DFT results

Experiment gives Co (Fm-3m) a formation enthalpy of 0.11 kcal/mol (β, fcc, 298 K, relative to hexagonal α-Co). We ran OFR2 on fcc cobalt metal and found that its formation energy from the elements is 0.01 eV per atom.
When PrInO3 (space group Pnma) is calculated with r²SCAN+rVV10, the formation energy from the elements is -2.81 eV per atom.
We ran r²SCAN+rVV10 on TlPb3Se4 (space group Cmmm) and found that its formation energy from the elements is -0.57 eV per atom.
We ran HSE on GdAsO4 (space group I41/amd) and found that its formation energy from the elements is -2.46 eV per atom.
We ran r²SCAN on MgNd2 (space group Cmcm) and found that its formation energy from the elements is -0.08 eV per atom.
When lutetium carbodiimide (space group R-3c) is calculated with HSE, the formation energy from the elements is -0.82 eV per atom.
When Ba4I3S (space group R-3m) is calculated with r²SCAN, the formation energy from the elements is -1.77 eV per atom.
When La5N4Cl (space group C2/m) is calculated with vdW-DF3-opt2, the formation energy from the elements is -1.62 eV per atom.
When CaIn2O4 (space group Pnma) is calculated with HSE, the formation energy from the elements is -2.04 eV per atom.
We ran r²SCAN+rVV10 on Li5AsSe4Br2 (space group Amm2) and found that its formation energy from the elements is -1.13 eV per atom.
When Sn4Sr3 (space group Cmcm) is calculated with r²SCAN, the formation energy from the elements is -0.66 eV per atom.
We ran r²SCAN on GeLa4Se3 (space group I4/mmm) and found that its formation energy from the elements is -2.02 eV per atom.
When Y3InTe2 (space group Immm) is calculated with r²SCAN, the formation energy from the elements is -1.26 eV per atom.
In experiments on MgSb2O6 (P42/mnm), the formation enthalpy is -1743 kJ/mol (bystromite (tetragonal), powder, 298.15 K, high-temperature oxide melt solution calorimetry). We ran HSE on MgSb2O6 (space group P42/mnm) and found that its formation energy from the elements is -1.78 eV per atom.
When HfN2Ti (space group P6_3/mmc) is calculated with r²SCAN, the formation energy from the elements is -1.90 eV per atom.
When NiSi3Sr (space group I4mm) is calculated with r²SCAN, the formation energy from the elements is -0.45 eV per atom.
When Se4TlY5 (space group I4/m) is calculated with r²SCAN+rVV10, the formation energy from the elements is -1.76 eV per atom.
We ran r²SCAN on AgCaSn (space group Pnma) and found that its formation energy from the elements is -0.54 eV per atom.
When thorium(IV) selenide (space group Pnma) is calculated with r²SCAN+rVV10, the formation energy from the elements is -2.04 eV per atom.
We ran r²SCAN on MnNi8Y3 (space group R3m) and found that its formation energy from the elements is -0.34 eV per atom.
We ran r²SCAN on Al4Tb (space group Imma) and found that its formation energy from the elements is -0.38 eV per atom.
As measured, TiO2 (phase not stated) has a formation enthalpy of -912 kJ/mol (rhombic form). When titanium(IV) oxide (space group Imma) is calculated with r²SCAN, the formation energy from the elements is -3.31 eV per atom.
We ran r²SCAN on Zr3ZnS (space group Cmcm) and found that its formation energy from the elements is -0.88 eV per atom.
When yttrium platinum borocarbide (space group I4/mmm) is calculated with r²SCAN, the formation energy from the elements is -0.70 eV per atom.
When InS3Y (space group P2_1/m) is calculated with r²SCAN, the formation energy from the elements is -1.53 eV per atom.
When B6Cd4O13 (space group I-43m) is calculated with r²SCAN+rVV10, the formation energy from the elements is -2.19 eV per atom.
When SrFeSbO5 (space group C2/c) is calculated with r²SCAN, the formation energy from the elements is -2.12 eV per atom.
We ran r²SCAN on Co3Fe2 (space group I4/mmm) and found that its formation energy from the elements is -0.18 eV per atom.
We ran r²SCAN on LuSbZr (space group I4/mmm) and found that its formation energy from the elements is -0.84 eV per atom.
When ThIr2Si2 (space group P4/nmm) is calculated with r²SCAN, the formation energy from the elements is -1.16 eV per atom.
In the lab, GaAs (F-43m) shows a formation enthalpy of -17.7 kcal/mol (298 K). We ran r²SCAN on wurtzite gallium monoarsenide and found that its formation energy from the elements is -0.44 eV per atom.
We ran r²SCAN on Pd6Se (space group Pnma) and found that its formation energy from the elements is -0.04 eV per atom.